SnPtS4 (space group No. 12) by rVV10 (remark: doubtful) → mh* (harmonic average over directions) 0.557 m_e
K2CaC2O6 (space group No. 166), +3% [1-100] uniaxial strain by PBEsol → c-axis lattice parameter 17.79 Å, density ρ 2.606 g/cc, ⟨dNN⟩ 1.664 Å, shortest bond length from O to its first coordination sphere 1.297 Å, distance from oxygen to the furthest atom in its first coordination sphere 1.298 Å, mean lateral strain ε_lat -0.915 %; vs expt.: unstrained K2CaC2O6 (buetschliite, R-3m): density = 2.61 g/cm³; unstrained K2CaC2O6 (R-3m): a = 5.38, c = 18.12 Å (diffraction)
SnSi7 (space group Pm) by GFN1-xTB (tight binding) → volume per atom 23.0 Å^3/atom
RhSn (space group No. 194), with the lattice vectors of PtSn by WC → total DOS at the Fermi energy 0.497 states/eV per atom, average Fermi velocity 6.234 10⁵ m/s
Ga2TeSe (space group No. 164), (0001) plane strained biaxially by +2.4% by PBE+D3(BJ) (remark: without LO-TO splitting) → ω_max(Γ) 284 cm^-1
SnZn3Ti4O12 (space group No. 204) by PBEsol → ΔHf -2.41 eV atom⁻¹
ZrMoN2 (space group No. 166) by WC → average DOS within approximately ±0.2 eV of the Fermi level 0.533 states/eV per atom
BiI (bismuth(I) iodide) (space group No. 225) by PBE+D3(BJ) → density ρ 7.624 g/cc, ⟨dNN⟩ 3.320 Å, lattice parameter a 6.639 Å, minimum distance from Bi to any other atom 3.320 Å
Ti2Fe4SnC (space group No. 123) by SevenNet-l3i5 (machine-learned potential) (remark: doubtful: it relaxed to a cell whose proportions differ from the given one's by over 8%) → lowest optical-branch frequency at the BZ center (negative for an imaginary mode) -325.5 cm^-1
MoS3 (molybdenum trisulphide), 2D sheet, uniaxially strained by +1.5% along a shortest lattice vector, transverse dimensions unchanged by PBE (remark: doubtful: the cells may differ in a second way, such as a distortion that only some of them made, so their differences needn't come from the stated change) → conduction band minimum below the vacuum level 5.41 eV
Sn2PbSeTe2 (space group No. 156) by PBEsol → ΔHf -0.37 eV atom⁻¹
Pt3Pd5Si8 (space group Cm) by PBE → average DOS within approximately ±0.4 eV of the Fermi level 0.263 states/eV per atom
LaAlO3 (lanthanum aluminum oxide) (space group No. 140) by LDA → computed smallest direct gap 3.417 eV; vs expt.: LaAlO3 (perovskite, R-3c): band gap = 5.6 eV
InAlO3 (space group No. 155) by HSE06@PBE → computed band gap 4.17 eV
Ge2As2Te5 (space group No. 156) by revTPSS (remark: doubtful: it includes the strain energy of another functional's geometry) → relative energy vs. the P-3m1 ordering with 29% heteroatomic pairs 11.91 meV atom⁻¹
In5P2Sb3 (space group No. 44), -1% [010] uniaxial strain by PBEsol → volume per atom 30.5 Å^3/atom
SnSi5 (space group Imm2), -3% biaxial strain in the (001) plane by PBEsol → energy relative to the unstrained structure 18.73 meV atom⁻¹, average in-plane stress (tensile positive) -4.544 GPa
B2 FeCo (space group Pm-3m) by PBEsol → magnetic moment per atom 2.27 μB per atom; vs expt.: saturation moment per atom = 2.5 μB (0 K)
Si2CGe (space group No. 115) by PBE → average DOS within approximately ±0.2 eV of the Fermi level 0.217 states/eV per atom, average Fermi velocity 5.104 10⁵ m/s
PbMgSe2 (space group No. 160) by HSE06@PBE → computed smallest direct gap 2.418 eV
Sn3Si5 (space group No. 8), -3.6% [100] uniaxial strain by PBE (remark: doubtful) → average DOS within approximately ±0.4 eV of the Fermi level 0.117 states/eV per atom
HgZnS2 (space group No. 156), +0.8% [0001] uniaxial strain by PW91 → volume per atom 23.1 Å^3/atom
MnP-type FeAs (space group Pnma), at 20 GPa by r2SCAN (remark: doubtful) → average DOS within approximately ±0.2 eV of the Fermi level 0.089 states/eV per atom
zinc-blende HgSe (space group F-43m), -1.2% biaxial strain in the (111) plane by PBEsol → volume per atom 28.7 Å^3/atom; vs expt.: unstrained HgSe (F-43m): volume = 27.98 Å³/atom (diffraction)